crystal & space group & case & functional & remark & result & experiment \\
\hline
Cu7Si & Fm-3m & interstitial F & r2SCAN & sensitive to the k-mesh, with the framework broken & binding energy E_b of one inserted F atom 0.08 eV & - \\
Zr2SnC MAX phase & P63/mmc & - & r2SCAN & - & formation enthalpy -0.9 eV atom⁻¹ & - \\
LiBaSb & P4/nmm, No. 129 & (001) slab & r2SCAN & - & E_vac − E_VBM 2.3 eV & - \\
AgHg2InTe4 & I-42m & - & PBEsol & - & net spin moment 0.0 μB/atom & - \\
In₂GeSe & I4̄2d, No. 122 & (211) slab & r²SCAN+rVV10 & - & surface energy σ 0.7 J/m² & - \\
K2GeSe3 & P-1 & - & r²SCAN+rVV10 & - & formation enthalpy -1.0 eV atom⁻¹ & - \\
Cs₃GeTe₃ & C2/c, No. 15 & - & a fit to the RPA's screening (on r²SCAN's bands) & - & inverse screening radius 1.10 Å⁻¹ & - \\
Zn₂AlO₂N & Cmc2₁, No. 36 & - & DD-RSH-CAM & - & calculated DD-RSH-CAM band gap 4.38 eV & - \\
TiSe₃ & P2₁/m, No. 11 & - & r²SCAN+D4 & - & exfoliation energy 18.2 meV Å⁻²; exfoliation energy without dispersion correction 5.69 meV Å⁻² & - \\
Y₃GaO₆ & Cmc2₁, No. 36 & - & r2SCAN & - & hole polaron level depth (ε_pol − E_VBM) 1.88 eV; hole self-trapping energy 0.596 eV & - \\
ThAl₁₂ & I4/mmm, No. 139 & - & r2SCAN & - & compression modulus 93 GPa & - \\
ThRu₃Si₂ & P6/mmm, No. 191 & (101̄1) slab & r2SCAN & - & electron work function 4.3 eV & - \\
Fe₇Ti₅O₁₈ & P1, No. 1 & - & r²SCAN+U & - & modulus of rigidity 71 GPa; modulus of elasticity in tension 189 GPa & - \\
TlNb₁₂Te₁₆ & Cm, No. 8 & - & r²SCAN+rVV10 & - & volume per atom 25 Å³/atom & - \\
Hg₃ZnS₄ & I4̄2m, No. 121 & start: HSE06 & G0W0 from HSE06 & - & smallest direct quasiparticle gap from G0W0 on top of HSE06 1.30 eV; excess of the smallest direct quasiparticle bandgap over the fundamental one in one-shot GW from HSE06 0.00 eV & - \\
α-Zr₂N₂S & - & - & HSE06 & - & calculated electronic band gap 1.4 eV & Zr2N2S (P63/mmc): optical gap = 2.9 eV (film, nanostructure, 99 nm, ellipsometry) \\
Au₂Ga₂Sn & P6₃/mmc, No. 194 & (0001) slab & r2SCAN & - & electron work function 4.2 eV & - \\
AuScO2 & R-3m & (01-12) surface & r2SCAN & - & E_vac − E_VBM 5.1 eV & - \\
SrCaGe & Pnma, No. 62 & (102) slab & r²SCAN+rVV10 & - & surface energy σ 0.9 J/m² & - \\
NdRh₂P₂ & P4/nmm, No. 129 & (201) slab & r2SCAN & - & surface energy σ 1.2 J/m² & - \\
WMo₇ & R3̄m, No. 166 & (101̄4) slab & r2SCAN & - & surface energy σ 3.2 J/m² & - \\
Mg5Pd6Bi & Cmmm & - & r2SCAN & - & mass density 8.08 g cm⁻³; E_coh 3.57 eV atom⁻¹; DOS at E_F 0.35 per eV per atom & - \\
Ba₁₆Sn₇CS₃₂ & P1, No. 1 & - & r²SCAN+rVV10, without spin-orbit coupling, over all directions & - & effective mass of electrons 0.58 mₑ & - \\
AgSnF₆ & P1̄, No. 2 & - & HSE06 & - & calculated electronic band gap 2.9 eV & - \\
LaMn₂Si₂ & I4/mmm, No. 139 & - & r2SCAN & - & formation enthalpy -0.6 eV atom⁻¹ & - \\
HfTe & P4/nmm & - & r²SCAN+rVV10 & - & formation enthalpy -0.8 eV atom⁻¹ & - \\
Sc3Se & Cmcm & (130) surface & r2SCAN & - & surface energy σ 1.1 J/m² & - \\
KBaIr & P4/nmm, No. 129 & - & r2SCAN & the magnetic order is undecided & site magnetic moment (max.) 0.50 Bohr magnetons; magnetization 0.05 T; spin polarization ratio at the Fermi energy (absolute value) 73 %; energetic preference for ferromagnetism over the lowest-lying alternative ordering 0.0 meV per magnetic atom & - \\
Y2Pd3Au4 & Cmcm & no spin & r2SCAN & - & mass density 12.73 g cm⁻³; E_coh 4.57 eV atom⁻¹; DOS at E_F 0.399 per eV per atom & - \\
ZrPd₂Zn & Pmmn, No. 59 & - & r2SCAN & - & formation enthalpy -0.7 eV atom⁻¹ & - \\
Sn₄SbSe₇ & Cm, No. 8 & - & r²SCAN+rVV10 & - & volume per atom 27 Å³/atom & - \\
Sn3Si & P-4m2 & (102) surface & r²SCAN+rVV10 & - & surface energy σ 0.9 J/m² & - \\